Calculated properties

When wurtzite-stannite Cu$_{2}$ZnSnSe$_{4}$ is calculated with PBEsol, the average volume per atom is 23 Å^3/atom. In experiments on Cu2ZnSnSe4 (I-42m), the volume is 22.93 Å³/atom (diffraction).

When trigonal MgYNi$_{2}$Si$_{2}$ [P-3m1, No. 164] is calculated with MS-PBEl (remark: doubtful: it includes the strain energy of another functional's geometry), the formation enthalpy is -0.6 eV per atom.

We ran r2SCAN on tetragonal CuAl$_{3}$P$_{2}$Se$_{2}$ [P-4m2, No. 115] and found that its average volume per atom is 21 Å^3/atom.

When rhombohedral Mg$_{2}$Hg$_{5}$S$_{7}$ [R3m, No. 160] (under +3% shear between [0001] and [1-100]) is calculated with PET-OMAD-S (machine-learned potential) (remark: without LO-TO splitting), the ω$_{max}$(Γ) is 356 cm-1.

We ran r2SCAN on tetragonal Li$_{2}$LaAlO$_{4}$ [I-42m, No. 121] (remark: doubtful) and found that its harmonic mean of the directional hole effective masses is 2.938 m0.

When ZnAl2SnO6 [R3] is calculated with MACE-MPA-0 (machine-learned potential), the average volume per atom is 10 Å^3/atom.

When orthorhombic FeTaO$_{4}$ [F222, No. 22] is calculated with N12, the average volume per atom is 12 Å^3/atom.

When rhombohedral SiP [R3m, No. 160] is calculated with rev-vdW-DF2, the average volume per atom is 20 Å^3/atom. In experiments on SiP (Cmc21), the volume is 20.64 Å³/atom (293 K, diffraction).